{"formula": "TiV2NbO8", "sg": "Cmm2", "case": "-3% uniaxial strain parallel to [001]", "xc": "PBEsol", "average volume per atom [Å³ per atom]": 10.3}
{"formula": "Sc2GeSiO7", "sg": "Cm", "case": "+1.6% isotropic strain within the (001) plane", "xc": "PET-OMat-S (machine-learned potential)", "average volume per atom [Å³ per atom]": 12.5}
{"formula": "Cs3BrI2", "sg": "C2/m", "case": "at 3 GPa", "xc": "PET-OMAD-S (machine-learned potential)", "average volume per atom [Å³ per atom]": 37.0}
{"formula": "Ag3Cu3Sn2", "sg": "Pm", "case": "-1% uniaxial strain parallel to [001]", "xc": "PET-MAD-S 1.6 (machine-learned potential)", "average volume per atom [Å³ per atom]": 16.5}
{"formula": "In3Ga5TeSe7", "sg": "Cm", "case": "+1.6% biaxial strain in the (100) plane", "xc": "MACE-MPA-0+D3(BJ) (machine-learned potential)", "average volume per atom [Å³ per atom]": 28.0}
{"formula": "Ga2AlSb3", "sg": "Imm2", "xc": "PBE", "average volume per atom [Å³ per atom]": 30.1}
{"formula": "LaCo2As2", "sg": "I4/mmm", "expt.": "volume 17.21 Å³/atom (298 K, diffraction)", "xc": "SevenNet-l3i5 (machine-learned potential)", "average volume per atom [Å³ per atom]": 17.4}
{"formula": "Si4CSn3", "sg": "Pm", "case": "+3% uniaxial strain along [010]", "xc": "LDA", "average volume per atom [Å³ per atom]": 21.2}
{"formula": "InGaAlN3", "sg": "Cmc21", "xc": "MACE-MPA-0 (machine-learned potential)", "average volume per atom [Å³ per atom]": 12.6}
{"formula": "ordered Hf0.5Zr0.5Si", "sg": "P21/c", "xc": "PET-MAD-S 1.6 (machine-learned potential)", "average volume per atom [Å³ per atom]": 17.3}
{"formula": "BAlPSb", "sg": "Pmm2", "xc": "PET-OMat-S (machine-learned potential)", "average volume per atom [Å³ per atom]": 19.4}
{"formula": "simple cubic tin", "expt.": "Sn (I41/amd): volume 27.06 Å³/atom (298 K, diffraction)", "xc": "PBE+D3(BJ)", "average volume per atom [Å³ per atom]": 28.1}